wurtzite-stannite copper cadmium germanium sulfide (#31), under biaxial strain of -0.5% in the (010) plane | CAM-B3LYP | calculated minimum direct band gap 4.602 eV; vs experimental value: unstrained Cu2CdGeS4 (Pmn21): band gap 2.04 eV (powder, external quantum efficiency edge)
Ag2CuPO4 (#1), uniaxial strain ε = +0.8% along [001] | HSE06 | calculated minimum direct band gap 2.237 eV | harmonic average of the effective mass of holes over crystal directions 2.483 m0
RbAu3S2 (#12) | TPSSh | calculated minimum direct band gap 2.262 eV
Na3InCl6 (#146), at 3 GPa | HSE06 | calculated minimum direct band gap 5.369 eV
SiGe3 (Imm2) | HSE06 | calculated minimum direct band gap 0.771 eV
Se (selenium) (#58) | evGW0@r2SCAN | calculated minimum direct band gap 2.580 eV; vs experimental value: Se (P3221): smallest direct gap 1.95 eV (at an unstated temperature)
Mg3Cd2S5 (R3m) | HSE06 | calculated minimum direct band gap 2.742 eV
C10H6O6 (#15), at 3 GPa | DD-PBE0 | calculated minimum direct band gap 4.079 eV
Si2H2Cl4 (#14), at 2 GPa | HISS | calculated minimum direct band gap 6.396 eV
CsNbS2 (#187) | HSE06 | calculated minimum direct band gap 1.384 eV | modulus of rigidity (Hill average) 47.50 GPa | VRH-averaged elastic modulus E 117.5 GPa | c11 143.1 GPa | c12 49.97 GPa | c13 26.28 GPa
γ-lithium phosphate, under biaxial strain of +3% in the (010) plane | AM05 | calculated minimum direct band gap 5.843 eV; vs experimental value: unstrained Li3PO4 (Pnma): optical gap 8.16 eV (single crystal, 293 K, optical absorption edge at K = 100 cm-1)
FrK2Ag3Sb2 (#166) | DD-PBE0 | calculated minimum direct band gap 1.546 eV